First-principles data

Formula, Space group, Case, Method, Remark, Result, experimental value
Hf2Al2NbN5, #166, -, r2SCAN+SOC, -, density of states within about 0.2 eV of the Fermi level 0.171 states/eV per atom, -
Cs3RbIr2Cl2Br10, #25, -, SevenNet-l3i5 (machine-learned potential), -, volume 35.5 Å³/atom, -
Ti6C5S, C2/m, at 9 GPa, OFR2, -, density of states within about 0.4 eV of the Fermi level 0.292 states/eV per atom, -
La2Ir3Pd4, #69, -, PBEsol, -, density of states within about 0.2 eV of the Fermi level 0.828 states/eV per atom, -
La3Au3Bi2AsH3, #146, -, PBEsol, -, elastic Debye temperature 238.1 K, -
Ta6CAs5, Amm2, -, HSE06, -, calculated band gap 0.00 eV, -
Pb2CrWO6, #225, "+1.6% uniaxial deformation along [110], cell otherwise fixed", r²SCAN, -, mean distance to the nearest neighbour 2.137 Å; shortest distance from O to its first shell of neighbours 1.961 Å; longest distance from O to its first shell of neighbours 2.010 Å, -
BiNiO3, #161, uniaxial strain ε = +2% along [0001], PET-OMAD-S (machine-learned potential), -, "energy relative to the unstrained cell 1.787 meV/atom; uniaxial stress, positive in tension 2.750 GPa", -
Sc3Y2Ga2N7, #160, lattice fixed to that of Sc3In2Ga2N7, r²SCAN, -, mean electron mass 0.38 m_e, -
CaCdMo2O8, #82, lattice fixed to that of SrCaMo2O8, SCAN, -, onset of strong absorption (10 per μm) 4.104 eV; reflectance at 589 nm 15.16 %; refractive index at 589 nm 2.275; extinction coefficient at 589 nm 0.000; refractive index at 193 nm 2.330; extinction coefficient at 193 nm 0.710, -
Cr3BP, Cmcm, -, SevenNet-0 (machine-learned potential), doubtful: it relaxed to a cell whose proportions differ from the given one's by over 8%, lowest optical phonon at the zone centre (negative if imaginary) 90.45 cm⁻¹, -
SbAl2NAs2, Imm2, on the lattice of SbGa2NAs2, PBEsol, -, density of states within about 0.2 eV of the Fermi level 0.305 states/eV per atom, -
Pd2Au3In2, #12, -, HSE06, -, bulk modulus 128 GPa, -
Ni6Ga2Al, #12, -, r²SCAN, -, volume 11.4 Å³/atom, -
Nb4O5, P42/nmc, -1.6% biaxial strain in the (110) plane, r²SCAN, -, volume 11.6 Å³/atom, unstrained Nb4O5 (P42/nmc): volume 11.83 Å³/atom (diffraction)
HgCr2O4, #141, "(100)-plane biaxial strain: -3%, cell clamped out of plane", HISS, -, net moment 0.00 μB/atom, -
Co3Sn4, #166, -, r²SCAN, -, lowest optical phonon at the zone centre (negative if imaginary) 84.60 cm⁻¹, -
pyrite-type PdSe2, -, uniaxial strain ε = -1% along [010], MACE-MPA-0 (machine-learned potential), -, volume 20.4 Å³/atom, unstrained PdSe2 (Pbca): volume 21.20 Å³/atom (diffraction)
MgV2S4, #227, moments at tetrahedral angles, PBEsol, -, mean distance to the nearest neighbour 2.403 Å, -
C4Si, #160, uniaxial strain ε = -1.2% along [0001], HSE06, -, calculated band gap 2.55 eV, -
Hf4Mo3, #166, -, r²SCAN, -, elastic constant C33 158.8 GPa; elastic constant C44 52.90 GPa; Poisson's ratio (Hill average) 0.395; longitudinal speed of sound in a polycrystal 3.855 km/s; transverse speed of sound in a polycrystal 1.607 km/s; elastic Debye temperature 203.5 K, -
VNiSi, Pnma, -, PBEsol, -, elastic Debye temperature 569.8 K, -
PdSnBiSb, #6, lattice fixed to that of NiSnBiSb, HSE06, -, calculated band gap 0.00 eV, -
Li3VS3Te, #160, -, r²SCAN, -, elastic Debye temperature 177.2 K, -